| formula | space group | functional | result | measured |
|---|---|---|---|---|
| Nb6Cu7 | R-3m | PET-OMat-S (machine-learned potential) | G_VRH 60.42 GPa; VRH Young's modulus 160.8 GPa; C11 242.0 GPa; C12 144.6 GPa; C13 98.13 GPa; C33 258.2 GPa | - |
| Ni2Pd | P2/m | MACE-MPA-0 (machine-learned potential) | G_VRH 67.82 GPa; VRH Young's modulus 181.5 GPa; polycrystalline Poisson's ratio ν (Hill average) 0.338; longitudinal wave velocity of the polycrystalline aggregate 5.291 km s⁻¹; polycrystalline shear wave velocity 2.618 km s⁻¹; Debye characteristic temperature from elastic data 376.8 K | - |
| Y3Ge7 | Cmmm | PET-OMat-S (machine-learned potential) | G_VRH 36.36 GPa; VRH Young's modulus 93.13 GPa; polycrystalline Poisson's ratio ν (Hill average) 0.281; longitudinal wave velocity of the polycrystalline aggregate 4.399 km s⁻¹; polycrystalline shear wave velocity 2.428 km s⁻¹; Debye characteristic temperature from elastic data 292.6 K | - |
| EuMg5 | F-43m | MACE-MPA-0 (machine-learned potential) | G_VRH 13.32 GPa; VRH Young's modulus 34.98 GPa; E − E(P6/mmm) 24.59 meV atom⁻¹; polycrystalline Poisson's ratio ν (Hill average) 0.314; longitudinal wave velocity of the polycrystalline aggregate 4.128 km s⁻¹; polycrystalline shear wave velocity 2.152 km s⁻¹ | - |
| SrRuS3 | Pnma | MACE-MPA-0 (machine-learned potential) | G_VRH 20.39 GPa; VRH Young's modulus 56.08 GPa; polycrystalline Poisson's ratio ν (Hill average) 0.375; longitudinal wave velocity of the polycrystalline aggregate 4.669 km s⁻¹; polycrystalline shear wave velocity 2.086 km s⁻¹; Debye characteristic temperature from elastic data 257.3 K | - |
| Ag2AlTlS4 | I-4 | PET-OMat-S (machine-learned potential) | G_VRH 16.19 GPa; VRH Young's modulus 44.11 GPa; C11 68.12 GPa; C12 48.00 GPa; C13 46.68 GPa; C33 63.61 GPa | - |
| MgB2SiN4 | I-42m | SevenNet-0 (machine-learned potential) | G_VRH 149.0 GPa; VRH Young's modulus 378.5 GPa; C11 386.6 GPa; C12 206.7 GPa; C13 209.3 GPa; C33 446.7 GPa | - |
| wurtzite HgSe | - | PET-OMat-S (machine-learned potential) | G_VRH 14.06 GPa; VRH Young's modulus 37.64 GPa; C11 58.18 GPa; C12 32.19 GPa; C13 25.08 GPa; C33 69.43 GPa | HgSe (F-43m): shear modulus 14.8 GPa (isotropic average of measured elastic constants) |
| Hg4STe3 | P3m1 | DFT-PBEsol | G_VRH 12.58 GPa; VRH Young's modulus 34.47 GPa; C11 60.76 GPa; C12 38.27 GPa; C13 31.09 GPa; C33 75.45 GPa | - |
| SnZnS2 | P3m1 | rev-vdW-DF2 | G_VRH 17.00 GPa; VRH Young's modulus 43.46 GPa; C11 78.63 GPa; C12 34.49 GPa; C13 11.61 GPa; C33 43.14 GPa | - |
| Mg3Ag4Al | I4/mmm | PET-MAD-S 1.6 (machine-learned potential) | G_VRH 33.38 GPa; VRH Young's modulus 87.12 GPa; C11 142.1 GPa; C12 16.77 GPa; C13 65.48 GPa; C33 91.11 GPa | - |
| Mg2FePN4 | Fmm2 | MACE-MPA-0 (machine-learned potential) | G_VRH 69.91 GPa; VRH Young's modulus 182.8 GPa; highest Γ-point phonon frequency of the simulation cell 732.4 1/cm; polycrystalline Poisson's ratio ν (Hill average) 0.308; longitudinal wave velocity of the polycrystalline aggregate 8.481 km s⁻¹; polycrystalline shear wave velocity 4.469 km s⁻¹ | - |
| MnCo2Ni | I-4m2 | PET-OMat-S (machine-learned potential) | G_VRH 123.5 GPa; VRH Young's modulus 281.9 GPa; C11 231.4 GPa; C12 92.19 GPa; C13 86.48 GPa; C33 191.1 GPa | - |
| La2NOCl | P3m1 | DFT-PBEsol | G_VRH 33.28 GPa; VRH Young's modulus 86.57 GPa; C11 139.0 GPa; C12 79.96 GPa; C13 40.61 GPa | - |
| Nb8AlCr3Mo4 | Pm-3m | MACE-MPA-0 (machine-learned potential) | G_VRH 61.38 GPa; VRH Young's modulus 168.6 GPa; C11 367.0 GPa; C12 148.5 GPa; C44 40.87 GPa; polycrystalline Poisson's ratio ν (Hill average) 0.373 | - |
| BaMgS2 | Pmmn | MACE-MPA-0 (machine-learned potential) | G_VRH 25.22 GPa; VRH Young's modulus 64.91 GPa; polycrystalline Poisson's ratio ν (Hill average) 0.287; longitudinal wave velocity of the polycrystalline aggregate 4.835 km s⁻¹; polycrystalline shear wave velocity 2.643 km s⁻¹; Debye characteristic temperature from elastic data 296.3 K | - |